Calculated properties

Al2NP (space group P-3m1) by rVV10 => ρ_calc 2.328 g/cm³, mean NN distance 2.123 Å, unit-cell edge length a 3.176 Å, c 16.16 Å, average first-shell bond length around the Al site 1.979 Å
HBr phase III (space group Cmc2_1) by rev-vdW-DF2 => ρ_calc 3.017 g/cm³, mean NN distance 1.478 Å, b-axis lattice constant 5.229 Å, c 5.376 Å, average first-shell bond length around the Br site 1.478 Å; vs experimental value: a = 6.12, b = 5.44, c = 5.614 Å (diffraction, on the paper's own axes); HBr (cubic, Fm-3m): density 2.78 g/cm³ (100 K)
ordered In0.5Ga0.5AlS3 (space group R3) by GGA-PBEsol => ρ_calc 3.875 g/cm³, mean NN distance 2.401 Å, unit-cell edge length a 6.192 Å, c 16.68 Å, ⟨d_NN⟩ (S site, 4-fold coordination) 2.478 Å
Pb2ZrNbO6 (lead zirconium niobium oxide) (space group P4/mmm) by GGA-PBE => ρ_calc 8.193 g/cm³, mean NN distance 2.218 Å, unit-cell edge length a 4.130 Å, c 8.254 Å, ⟨d_NN⟩ (Nb site, 6-fold coordination) 2.045 Å
LiTaO3 (lithium tantalum oxide) (space group R-3), R3 order with 57% unlike pairs by GGA-PBE => ρ_calc 5.165 g/cm³, mean NN distance 1.880 Å, unit-cell edge length a 5.390 Å, c 36.17 Å; vs experimental value: LiTaO3 (trigonal, R3c): density 7.45 g/cm³ (single crystal, 298 K)
TaNb2C3 (tantalum niobium carbide) (space group Amm2) by GGA-PBE => ρ_calc 9.586 g/cm³, mean NN distance 2.270 Å, unit-cell edge length a 2.876 Å, b-axis lattice constant 3.055 Å, c 15.88 Å, ⟨d_NN⟩ (C site, 6-fold coordination) 2.276 Å
V6GeGa (space group Pm-3) by GGA-PBEsol => ρ_calc 7.030 g/cm³, mean NN distance 2.414 Å, unit-cell edge length a 4.730 Å, ⟨d_NN⟩ (Ga site, 12-fold coordination) 2.650 Å
NiCu3 (space group R-3m) by GGA-PBEsol => ρ_calc 9.371 g/cm³, mean NN distance 2.485 Å, unit-cell edge length a 2.498 Å, c 24.54 Å, ⟨d_NN⟩ (Ni site, 12-fold coordination) 2.489 Å
spinel Ga2ZnO4 by GGA-PBE => ρ_calc 5.890 g/cm³, mean NN distance 2.008 Å, unit-cell edge length a 8.464 Å, ⟨d_NN⟩ (Ga site, 6-fold coordination) 2.022 Å; vs experimental value: density 6.17 g/cm³ (spinel, single crystal), a = 8.331 Å (spinel, single crystal)
NiO2 (nickel oxide) (space group Cmcm) by PBE+D3(BJ) => ρ_calc 5.388 g/cm³, mean NN distance 1.852 Å, unit-cell edge length a 2.775 Å, b-axis lattice constant 10.16 Å, c 3.964 Å, ⟨d_NN⟩ (Ni site, 4-fold coordination) 1.866 Å
filled skutterudite LaFe4P12 by LDA => ρ_calc 5.314 g/cm³, mean NN distance 2.256 Å, unit-cell edge length a 7.712 Å, ⟨d_NN⟩ (La site, 12-fold coordination) 2.966 Å; vs experimental value: density 5.08 g/cm³ (X-ray density, X-ray diffraction), a = 7.834 Å (single crystal, 300 K, synchrotron X-ray azimuthal scan)
γ-CuBr (space group F-43m) by GGA-PBE => ρ_calc 5.077 g/cm³, mean NN distance 2.479 Å, unit-cell edge length a 5.725 Å, ⟨d_NN⟩ (Br site, 4-fold coordination) 2.479 Å; vs experimental value: density 5.17 g/cm³ (zincblende), a = 5.679 Å (γ, zincblende, 293 K)